Li4BeN2 [No. 194] by DFT-r2SCAN => crystallographic density D_x 1.67 g/cm³, decomposition energy (negative if stable) 16 meV per atom, cohesive energy of the solid 3.49 eV per atom
KWOF5 [No. 8] by r2SCAN+rVV10 => formation energy from the elements -2.96 eV per atom
GeAsSe [No. 52] by DFT-HSE06 => calculated direct band gap 2.38 eV
Mg3Au [P213] by DFT-r2SCAN => volume per atom 21.8 Å³/atom [observed: Mg3Au (P-3c1): volume = 19.73 Å³/atom (diffraction)]
CsMn4As3 [P63/mmc] by r2SCAN+rVV10 => formation energy from the elements -0.51 eV per atom
tetratantalum hafnium pentacarbide [No. 166] by DFT-r2SCAN => volume per atom 11.3 Å³/atom
PdICl [Pc] by rev-vdW-DF2 => total magnetic moment per atom 0.00 μ_B/atom
LiMnRuBr6 [No. 5] by PBEsol+DMFT at 600 K, paramagnetic => maximum persistent local magnetic moment along one axis in the paramagnetic state (DMFT) 4.8 μ_B
Cs2CoAs2 [Amm2], double counting: following, kelvin: 600 by PBEsol+DMFT at 600 K => magnetic-ion share of the DOS at whichever edge of that gap has the smaller share 0.0 %
K2Sr2CuO2F4 [I4/mmm] by DFT-r2SCAN => total magnetic moment per atom 0.00 μ_B/atom
ordered W0.5Mo0.5IBr2 [No. 51] by r2SCAN+U => formation energy from the elements -0.62 eV per atom
magnesium aluminium oxide [No. 74] by DFT-r2SCAN => volume per atom 9.3 Å³/atom [observed: MgAl2O4 (Fd-3m): volume = 9.42 Å³/atom (diffraction)]
KAlTiO4 [No. 159] by DFT-r2SCAN => calculated VBM–CBM gap 4.99 eV
Cs2PdClF5 [No. 107] by DFT-HSE06 => calculated direct band gap 3.65 eV
common salt by r2SCAN0 => formation energy from the elements -2.13 eV per atom [observed: formation enthalpy = -411 kJ/mol (298 K, thermochemical table)]
FeGe3O8 [Pmmm] by r2SCAN+U => calculated VBM–CBM gap 0.00 eV